Computed values

Crystal	Symmetry	System	experiment	Theory	Result
Fe3Sn	P63/mmc, #194	+1% (10-10) biaxial strain	unstrained Fe3Sn (P63/mmc): ordered moment = 2.27 μB (single crystal, for Fe, 2 K, SQUID saturation magnetisation per Fe)	PBEsol+SOC	near-Fermi-level density of states (DOS, window half-width ≈ 0.2 eV) 0.646 states/eV per atom; max. atomic spin moment m_s 2.237 Bohr magnetons; largest magnitude of the atomic orbital moment μ_L 0.059 Bohr magnetons
Cr2Ni2AgAu3	Fmmm	on the lattice of Cr2Pd2AgAu3	-	DFT-PBEsol	near-Fermi-level density of states (DOS, window half-width ≈ 0.2 eV) 0.764 states/eV per atom; spin polarization near the Fermi level 77.54 %; Voigt–Reuss–Hill shear modulus 42.79 GPa; VRH Young's modulus 113.7 GPa; max. atomic spin moment m_s 3.532 Bohr magnetons; Hill-averaged Poisson ratio 0.328